formula & space group & case & method & remark & result & measured \\
\hline
orthorhombic La₂NiCu₂ & Cmcm, No. 63 & (010) face & RPBE & - & DFT (RPBE) adsorption energy for H* -0.60 eV; ΔE_ads(NH₂) at the RPBE level -0.81 eV; ΔE(*H) − ΔE(*NH₂) (GGA-RPBE) 0.21 eV & - \\
hexagonal AgIn₈Al₇O₂₄ & P6̄m2, No. 187 & - & HSEsol & - & cell volume per atom 10.8 Å^3/atom & - \\
hexagonal YHfRe₄ & P6₃mc, No. 186 & (101̄0) face & r2SCAN meta-GGA & - & work function φ 3.52 eV & - \\
orthorhombic Pt₁₁Ge₆ & Imm2, No. 44 & (101) face & r2SCAN meta-GGA & - & surface energy per unit area 1.14 J m⁻² & - \\
ZrPt8Be4 & I4/mmm & (100) surface & r2SCAN meta-GGA & - & surface energy per unit area 1.80 J m⁻² & - \\
monoclinic Mg₁₂Cd₅InSe₆S₁₂ & Cm, No. 8 & - & HSEsol & - & calculated energy gap 1.03 eV & - \\
monoclinic La₂BC & P2₁/m, No. 11 & (102) face & r2SCAN meta-GGA & - & work function φ 2.73 eV & - \\
tetragonal AgIn₂AsSe₂ & I4̄m2, No. 119 & - & r²SCAN+rVV10 & - & cell volume per atom 27.8 Å^3/atom & - \\
Sr2ZnO2Cl2 & I4/mmm & (001) surface & HSE06, with the vacuum from r²SCAN & - & HSE06 ionisation potential (IP) for the lowest-energy facet 5.28 eV; E_vac − EC (HSE06) 1.92 eV & - \\
rhombohedral Sc₆WO₁₂ & R3̄, No. 148 & - & r²SCAN+rVV10 & - & cell volume per atom 11.2 Å^3/atom & volume = 11.66 Å³/atom (diffraction) \\
In5Ga2N7 & P21 & - & r2SCAN meta-GGA & - & formation energy -0.24 eV atom⁻¹ & - \\
monoclinic La₂NdCuAl₂O₉ & C2/c, No. 15 & - & r2SCAN meta-GGA & - & cell volume per atom 11.0 Å^3/atom & - \\
monoclinic Ti₄WC₄N & C2/m, No. 12 & - & r2SCAN meta-GGA & - & rigidity modulus 215 GPa; E 520 GPa & - \\
triclinic Be₁₁Al₂Si₁₁P₂₄ & P1, No. 1 & - & LAK & - & formation energy -0.45 eV atom⁻¹ & - \\
cubic Na₂PbSn(SO₄)₃ & P2₁3, No. 198 & - & r2SCAN meta-GGA & with most of the surface rearranged & ⟨γ⟩_Wulff 0.33 J m⁻²; Wulff shape flatness 1; degree of elongation of the equilibrium particle shape 1; energy of formation for a particle 5 nanometres in size -1.634 eV atom⁻¹ & - \\
SrLaAlTiO6 & R3 & - & r2SCAN meta-GGA & - & calculated energy gap 3.43 eV & - \\